Formula & Symmetry & Theory & Bulk modulus [GPa] & expt. \\
\hline
tetragonal Ge3 Sn1 & P-4m2, tetragonal & MACE-MPA-0 (machine-learned potential) & 57 & - \\
rhombohedral Mg2 S1 Te1 & R3m, rhombohedral & RPBE & 37 & - \\
tetragonal Ni1 O2 Rb2 & I4/mmm, tetragonal & MACE-MPA-0 (machine-learned potential) & 27 & - \\
2H-copper gallium oxide & P6_3/mmc, hexagonal & MACE-MPA-0 (machine-learned potential) & 131 & CuGaO2 (delafossite, R-3m): bulk modulus = 202 GPa (powder) \\